Computed values

compound; symmetry; case; method; remark; result; expt.
In5GaN6 (indium gallium nitride); Cm; -; PBEsol; -; cell volume per atom 14.7 A^3/atom; -
PbSi (lead silicide); F-43m; -; PET-OMat-S (machine-learned potential); without LO-TO splitting; maximum zone-center phonon frequency (no LO-TO splitting) 274 cm⁻¹; -
Sn2SbAuTe5; P3m1; -; PBEsol; -; near-Fermi-level density of states (DOS, window half-width ≈ 0.2 eV) 0.613 states/eV per atom; -
Bi4PO4I; C2/m; biaxially strained by -1% in the (010) plane; PBEsol; -; "E_strained − E_unstrained 1.412 meV atom⁻¹; average in-plane stress (σxx + σyy)/2 (tensile > 0) -1.098 GPa"; -
PbSnSSe; P21/m; -; PBEsol; -; "crystallographic density Dx 6.994 g/cc; mean nearest-neighbor separation 2.908 Å"; -
Al6PAs2Sb3; Pm; -; PET-MAD-S 1.6 (machine-learned potential); -; wavenumber of the lowest-lying optical phonon at the Brillouin zone centre (negative if imaginary) 49.91 cm⁻¹; -
Sb2Te3; -; sheet; PBEsol; -; electron affinity χ 4.28 eV; -
InGa5P6 (indium gallium phosphide); Cm; -; GFN1-xTB (tight binding); -; wavenumber of the lowest-lying optical phonon at the Brillouin zone centre (negative if imaginary) 52.37 cm⁻¹; -
VW2MoSi8 (vanadium tungsten molybdenum silicide); P2/m; biaxially strained by +2% in the (010) plane; r2SCAN; -; "longest V–neighbour distance in the first coordination sphere 2.640 Å; strain perpendicular to the (010) plane -0.605 %"; -
Zr3GeO8; I-42m; biaxially strained by -1.6% in the (001) plane; PBE; -; cell volume per atom 11.0 A^3/atom; unstrained Zr3GeO8 (I-42m): volume = 10.91 Å³/atom (diffraction)
ScSbS3; -; sheet; PBEsol+SOC; -; directionally averaged hole effective mass (harmonic mean) 0.466 m₀; -
Ba2TiSbS6; P-3m1; -; PET-OMAD-S (machine-learned potential); -; "elastic modulus C11 82.67 GPa; elastic modulus C12 26.90 GPa; elastic modulus C13 14.60 GPa; elastic modulus C33 71.07 GPa; elastic modulus C44 -13.41 GPa"; -
rutile FeF2; P42/mnm; -1% biaxial strain in the (001) plane; r2SCAN; -; cell volume per atom 11.9 A^3/atom; unstrained FeF2 (P42/mnm): volume = 12.16 Å³/atom (diffraction)
RhCo11; Pmm2; -; MACE-MPA-0 (machine-learned potential); without LO-TO splitting; maximum zone-center phonon frequency (no LO-TO splitting) 279 cm⁻¹; -
Ga2PAs; Cm; -2% biaxial strain in the (100) plane; GFN1-xTB (tight binding); -; cell volume per atom 22.6 A^3/atom; -
TiO2; P3121; -; PBE; -; enthalpy of formation -3.02 eV/atom; TiO2 (rutile, P42/mnm): formation enthalpy = -944 kJ/mol (298 K)
SrSc2SnO6 (strontium scandium tin oxide); R32; -; PBE; -; cell volume per atom 13.3 A^3/atom; -
YSc2In2N5; R-3m; R-3m order with 25% unlike pairs; PET-OMat-S (machine-learned potential); -; cell volume per atom 12.7 A^3/atom; -
HgI (mercury(I) iodide); Fm-3m; -; rSCAN; -; "near-Fermi-level density of states (DOS, window half-width ≈ 0.2 eV) 0.585 states/eV per atom; mean carrier speed at the Fermi energy 6.826 10⁵ m/s"; -
ScSi2NbO8; I-4m2; -; PBEsol; -; calculated Eg 2.72 eV; -
InAuO (indium gold oxide); Cmme; -; BLYP; doubtful: it includes the strain energy of another functional's geometry; enthalpy of formation -0.47 eV/atom; -
Cr2SbTe2; P63/mmc; -; rev-vdW-DF2; -; cell volume per atom 23.7 A^3/atom; -
Pb2CaI6 (lead calcium iodide); P3m1; +1.5% biaxial strain in (0001), no Poisson relaxation; PET-OMat-S+D3(BJ) (machine-learned potential); -; "E_strained − E_unstrained 1.987 meV atom⁻¹; average in-plane stress (σxx + σyy)/2 (tensile > 0) 0.500 GPa"; -
BiTaC2 (bismuth tantalum carbide); R3m; -; PBE+D3(BJ); without LO-TO splitting; maximum zone-center phonon frequency (no LO-TO splitting) 731 cm⁻¹; -
hexagonal molybdenum monophosphide; -; +3.38% [1-100]/[11-20] shear strain; revPBE; -; wavenumber of the lowest-lying optical phonon at the Brillouin zone centre (negative if imaginary) 386.1 cm⁻¹; -
KAuF4 (potassium tetrafluoroaurate(III)); I4/mcm; -; PBE; -; "a 6.214 Å; unit-cell edge length c 11.48 Å; crystallographic density Dx 4.676 g/cc"; a = 5.99, c = 11.38 Å (powder diffraction), density = 5.07 g/cm³ (KBrF4 type, powder, X-ray density)
h-boron nitride; P63/mmc; at p = 3 GPa; rev-vdW-DF2; -; "Voigt–Reuss–Hill shear modulus 103.7 GPa; E_VRH 256.9 GPa; elastic modulus C11 950.8 GPa; elastic modulus C12 224.3 GPa; elastic modulus C13 -1.38 GPa"; "BN (hexagonal layered, P63/mmc) at ambient pressure: C11 = 788 GPa (Brillouin scattering); BN (hexagonal, P63/mmc) at ambient pressure: Young's modulus = 35 GPa (ceramic, hot-pressed, perpendicular to pressing direction), C12 = 130 GPa (highly oriented pyrolytic); BN (zincblende, F-43m) at ambient pressure: shear modulus = 410 GPa (ceramic, resonance ultrasound spectroscopy with micromechanics correction)"
LiBF4; Cmcm; -; r2SCAN; -; CBM effective mass 0.70 m₀; -
Cd3S2Te; P3m1; biaxially strained by -2% in the (0001) plane; LDA; without LO-TO splitting; maximum zone-center phonon frequency (no LO-TO splitting) 305 cm⁻¹; -
MoZrCN; P4/mmm; -; r2SCAN; -; "elastic modulus C13 108.9 GPa; elastic modulus C33 520.0 GPa; elastic modulus C44 119.9 GPa; ν_VRH 0.253; polycrystalline longitudinal sound velocity 8.120 km/s; shear sound speed (polycrystalline) 4.669 km/s"; -
ordered Hf0.4Zr0.6O2; R-3m; at p = 6 GPa; PBE; -; relative volume change -2.329 %; -
AgAlTe2 (silver aluminium telluride); I-42d; biaxially strained by +1.5% in the (001) plane; PBE+D3(BJ); -; cell volume per atom 30.8 A^3/atom; unstrained AgAlTe2 (I-42d): volume = 29.31 Å³/atom (diffraction)